Calculations on BaHfCl6 (R-3) with r2SCAN+rVV10 yield a volume of 29.4 A^3/atom.
With r2SCAN, we obtain for Y2MnCoSi2 (P4/nmm) a volume of 18.3 A^3/atom.
Calculations on AgAuS (Pbcm) with PBEsol yield a volume of 23.4 A^3/atom.
With r2SCAN+rVV10, we obtain for RbMn4As3 (R3m) a volume of 22.7 A^3/atom.
Calculations on Ta2Ru3Pd3 (Pmmm) with r2SCAN yield a volume of 14.8 A^3/atom.
With PBE, we obtain for cubic Laves phase CaNi2 a volume of 15.5 A^3/atom.
With r2SCAN, we obtain for Cs2AgScCl6 (Fm-3m) a volume of 28.7 A^3/atom.
With r2SCAN, we obtain for Sn3S13 (Cm) a volume of 26.2 A^3/atom.
With r2SCAN, we obtain for Tl2MnCl6 (Fm-3m) a volume of 25.8 A^3/atom.
With PBE, we obtain for Ag3PO4 (P-43n) a volume of 14.2 A^3/atom. When Ag3PO4 (P-43n) is measured, the volume is 13.68 Å³/atom (diffraction).
Calculations on Li8MnO6 (R-3) with r2SCAN yield a volume of 7.9 A^3/atom.
With r2SCAN, we obtain for Sr5Br8 (P4/n) a volume of 34.9 A^3/atom.
Calculations on HfAuAl (F-43m) with r2SCAN+rVV10 yield a volume of 20.2 A^3/atom.
Calculations on ordered Cd0.5Zn0.5Cl2 (Pmn21) with r2SCAN+rVV10 yield a volume of 23.8 A^3/atom.
With PBE, we obtain for La3Sn5 (Cmcm) a volume of 29.5 A^3/atom.
Calculations on KCu2IBr2 (P-4m2) with r2SCAN yield a volume of 27.2 A^3/atom.
Calculations on MnV2O6 (C2/m) with PBE yield a volume of 13.6 A^3/atom. When it is measured, the volume is 11.39 Å³/atom (diffraction).
With r2SCAN+rVV10, we obtain for MgS4 (C2) a volume of 22.9 A^3/atom.
With r2SCAN, we obtain for Ba2SrZr2O7 (Cc) a volume of 15.7 A^3/atom.
With r2SCAN, we obtain for Ca3WO6 (R3) a volume of 13.3 A^3/atom. Measurements on Ca3WO6 (P21/c) find a volume of 12.91 Å³/atom (diffraction).
Calculations on Li2Ti3O6 (C2/m) with r2SCAN yield a volume of 10.0 A^3/atom.
With r2SCAN, we obtain for SrAg4In4 (P4/nbm) a volume of 24.6 A^3/atom.
With r2SCAN+U, we obtain for K3Cr4F12 (R-3) a volume of 14.4 A^3/atom.
Calculations on ordered K0.5Na0.5BaF3 (Fm-3m) with r2SCAN yield a volume of 17.1 A^3/atom.
Calculations on Ca2CrRuO6 (R-3) with r2SCAN+U yield a volume of 11.1 A^3/atom.
With r2SCAN, we obtain for LiBePO4 (I-4) a volume of 9.9 A^3/atom.
With r2SCAN+rVV10, we obtain for PdCl2 (C2/m) a volume of 22.6 A^3/atom. Experiment gives PdCl2 (Pnnm) a volume of 23.33 Å³/atom (diffraction).
With r2SCAN, we obtain for cubic CsFeO2 a volume of 19.1 A^3/atom.
With r2SCAN, we obtain for Dy8Ge5C2 (I-4) a volume of 21.8 A^3/atom.
With r2SCAN+rVV10, we obtain for BiSb2Br2 (C2/m) a volume of 34.3 A^3/atom.
Calculations on CoF4 (P21/c) with r2SCANh yield a volume of 12.2 A^3/atom.
Calculations on AgPO3 (R32) with PBE yield a volume of 42.2 A^3/atom. As measured, AgPO3 (P21/c) has a volume of 13.24 Å³/atom (293 K, diffraction).